DFT results

Q: What does r²SCAN give for Cs1 I1 O3 (space group R3m, rhombohedral)?
A: The high-frequency dielectric constant ε∞ (r2SCAN) is 3.36.

Q: What does PBEsol+DMFT at 600 K with J = 0.3 eV give for Ni1 O6 Ru1 Sr2 (space group I4/m, tetragonal) (j: 0.3, double counting: following, kelvin: 600)?
A: The magnetic-ion character at the poorer band edge in DMFT, set to 0 if gapless or if a wide band determines the gap is 0.0 %.

Task: estimate the r2SCAN+D4 result for Bi1 Cl2 Cu1 Se1 (space group Pnma, orthorhombic).
Answer: ΔEf -0.74 eV per atom

Task: estimate the PBE result for O4 W1 Zn1 (space group P2/c, monoclinic).
Answer: volume 11.4 Å³/atom
Experiment gives it a volume of 11.03 Å³/atom (diffraction).

Task: estimate the r²SCAN result for Bi1 Cs6 Pt1 (space group Fm-3m, cubic).
Answer: volume 94.2 Å³/atom

Task: estimate the r2SCAN+rVV10 result for La2 Pd1 Se4 (space group P4/mmm, tetragonal).
Answer: ρ 6.23 g/cm^3 and atomisation energy per atom 5.12 eV per atom

Task: estimate the r²SCAN result for K2LiScSb2 (space group C222).
Answer: ρ 3.20 g/cm^3, ΔE vs. competing phases -52 meV atom⁻¹ and atomisation energy per atom 2.93 eV per atom

Q: What does r2SCAN+U give for Br12 Cs4 Mn3 (space group R-3m, rhombohedral)?
A: The ρ is 4.28 g/cm^3, the ΔE vs. competing phases is 32 meV atom⁻¹ and the DOS(EF) is 0.35 per eV per atom.

Q: What does r²SCAN give for Fe1 K2 Na1 O3 (space group Cmme, orthorhombic)?
A: The volume is 16.1 Å³/atom.

Task: estimate the PBE force theorem result for YNi12 (space group I4/mmm) (transition: Curie).
Answer: paramagnetic Curie temperature θp (force theorem) 250 K, magnon bandwidth from the magnetic force theorem 366 meV and coefficient D of the long-wavelength magnon dispersion ħω ≈ Dq² from the force theorem 503 meV Å²

Q: What does PBE give for Er3InN (space group Pm-3m)?
A: The ΔEf is -1.01 eV per atom.

Q: What does r²SCAN give for Na1 P2 S6 V1 (space group Fdd2, orthorhombic)?
A: The ΔEf is -0.74 eV per atom.

Task: estimate the r²SCAN result for KCu2Mg2V3O12 (space group C2/c).
Answer: volume 12.2 Å³/atom
Measurements on it find a volume of 12.31 Å³/atom (diffraction).

Q: What does r²SCAN give for K2 Se9 Ta3 (space group Amm2, orthorhombic)?
A: The ρ is 5.34 g/cm^3, the ΔE vs. competing phases is 15 meV atom⁻¹, the atomisation energy per atom is 4.40 eV per atom and the DOS(EF) is 0.19 per eV per atom.

Task: estimate the r2SCAN+D4 result for C2 N4 S1 Te1 (space group P2_1/m, monoclinic).
Answer: volume 15.7 Å³/atom

Q: What does PBE give for Bi3 Ca3 La1 (space group R3c, rhombohedral)?
A: The ρ is 6.29 g/cm^3, the ΔE vs. competing phases is -28 meV atom⁻¹ and the atomisation energy per atom is 3.45 eV per atom.